Calculations on Zr4S3Se3Te2 (Pm) with PBE+D3(BJ) yield a formation energy of -1.20 eV per atom.

With GGA-PBEsol, we obtain for HgPb2Sn (Cm, no. 8) a formation energy of 0.00 eV per atom.

With MACE-MPA-0 (machine-learned potential), we obtain for ordered Al0.5Ga0.5N (R3m, no. 160) a formation energy of -0.99 eV per atom.

Calculations on Al3AsSb2 (Imm2) with PBE+D3 (remark: doubtful: it includes the strain energy of another functional's geometry) yield a formation energy of -0.25 eV per atom.

With GGA-PBEsol, we obtain for monoclinic AlGaO3 (C2/m) a formation energy of -2.51 eV per atom.

Calculations on LaZrGa2Pb2 (Amm2, no. 38) with GGA-PBE yield a formation energy of -0.32 eV per atom.

Calculations on Gd2HgSi3 (P6/mmm, no. 191) with PBE+U yield a formation energy of -0.47 eV per atom.

With GGA-PBEsol, we obtain for VNbO4 (I-4m2, no. 119) a formation energy of -2.56 eV per atom.

Experimentally, SnO (tetragonal, P4/nmm) has a formation enthalpy of -286 kJ/mol. With rev-vdW-DF2, we obtain for stannous oxide (Cmce, no. 64) (initial structure: Cmce, variant 1) a formation energy of -1.33 eV per atom.

With r²SCAN+rVV10, we obtain for ordered K2Zn0.5Hg0.5Cl4 (Pm, no. 6) (remark: doubtful: it includes the strain energy of another functional's geometry) a formation energy of -1.78 eV per atom.

With GGA-PBE, we obtain for ordered Sn1.5Ge0.5C (P3m1, no. 156) a formation energy of 0.74 eV per atom.

Calculations on In3BN4 (P3m1, no. 156) with LDA yield a formation energy of -0.06 eV per atom.

With MACE-MPA-0 (machine-learned potential), we obtain for Cu2Co3Ni3 (P4mm, no. 99) a formation energy of 0.08 eV per atom.

Calculations on In2Ga4PAs5 (Pm, no. 6) with GGA-PBE yield a formation energy of -0.30 eV per atom.

With GGA-PBEsol, we obtain for TaW3S7Te (Cm, no. 8) (remark: doubtful: it includes the strain energy of another functional's geometry) a formation energy of -0.86 eV per atom.

With MACE-MPA-0 (machine-learned potential), we obtain for WPdSi (Pnma, no. 62) a formation energy of -0.27 eV per atom.

Calculations on Ce2HfO6 (P-3m1, no. 164) with MACE-MPA-0+D3(BJ) (machine-learned potential) yield a formation energy of -3.67 eV per atom.

With r²SCAN, we obtain for Al5GaSb6 (P31m, no. 157) (remark: doubtful: it includes the strain energy of another functional's geometry) a formation energy of -0.24 eV per atom.

Calculations on MgGePb2N4 (Ama2, no. 40) with GGA-PBEsol yield a formation energy of 0.14 eV per atom.

Calculations on CaZnSi2O6 clinopyroxene with SevenNet-0 (machine-learned potential) yield a formation energy of -2.65 eV per atom.

With PET-OMAD-S+D3(BJ) (machine-learned potential), we obtain for ordered MgS0.25Se0.5Te0.25 (Pmm2, no. 25) a formation energy of -1.13 eV per atom.

With optB88-vdW, we obtain for YScIr4 (F-43m, no. 216) a formation energy of -0.84 eV per atom.

Experimentally, LiCuO (I4/mmm) has a formation enthalpy of -391.1 kJ/mol (powder, 298 K, HCl solution calorimetry at room temperature). With SevenNet-l3i5 (machine-learned potential), we obtain for LiCuO (Cmcm, no. 63) a formation energy of -1.10 eV per atom.

Calculations on magnesium silicon nitride (P3m1, no. 156) with SCAN (remark: doubtful: it includes the strain energy of another functional's geometry) yield a formation energy of -0.98 eV per atom.